Simulation summary

Q: What does HSE06@PBE give for a 2D sheet of Ga₂SeS (remark: doubtful)?
A: The E_vac − E_CBM is 3.3 eV.

Q: What does vdW-DF-cx give for GaPbTe [R-3m]?
A: The DOS within ~0.2 eV of EF is 0.535 states/eV per atom.

Task: estimate the CHGNet 0.3.0+D3(BJ) (machine-learned potential) result for HfZr₃O₈ [Amm2] ([010] axis strained uniaxially by +0.75%).
Answer: volume 11 Å³/atom

Q: What does PBE give for Sc₂CuGa₈ [P4/mmm]?
A: The volume is 17 Å³/atom.

Task: estimate the PBEsol result for InGa₃O₆ [Cm].
Answer: heat of formation -1.8 eV atom⁻¹

Task: estimate the MACE-MPA-0 (machine-learned potential) result for Sr₂ZrSnO₆ [C2/m].
Answer: bulk modulus K 145 GPa

Q: What does LDA give for ZnGaAlSe₄ [I-4]?
A: The volume is 23 Å³/atom.

Task: estimate the PBEsol result for In2GaAsSb2 [P3m1].
Answer: volume 30 Å³/atom

Task: estimate the Stillinger-Weber (force field) result for HgZnSe₂ [P3m1] (remark: without LO-TO splitting).
Answer: ω_max(Γ) 324 cm-1

Q: What does PBE give for Li₂TaNbO₆ [P4/m]?
A: The min. optical phonon freq. at Γ (imag. as negative) is -218.4 cm-1.

Task: estimate the GW (G0W0@PBEsol) result for Sn₄SSe₃ [Pm].
Answer: calculated E_gap 0.9 eV
In the lab, Sn4SSe3 (alloy, Pnma) shows a band gap of 0.94 eV (300 K).

Task: estimate the PET-OMAD-S (machine-learned potential) result for T2-V₅B₂Si ([110] axis strained uniaxially by -1%).
Answer: energy relative to the unstrained structure 1.300 meV atom⁻¹ and uniaxial stress (+ tensile, − compressive) -3.846 GPa

Q: What does RPBE give for Au2In2SnSb [P-4m2]?
A: The DOS within ~0.2 eV of EF is 0.417 states/eV per atom.

Q: What does PBE give for Al4P3As [Amm2]?
A: The electron effective mass m* is 0.31 m₀.

Task: estimate the SevenNet-0 (machine-learned potential) result for MnZnTiO₄ [Imma] ([001] axis strained uniaxially by +1.5%).
Answer: volume 12 Å³/atom

Task: estimate the SevenNet-l3i5+D3(BJ) (machine-learned potential) result for Al₅P₂As₃ [R3m] (remark: without LO-TO splitting).
Answer: ω_max(Γ) 440 cm-1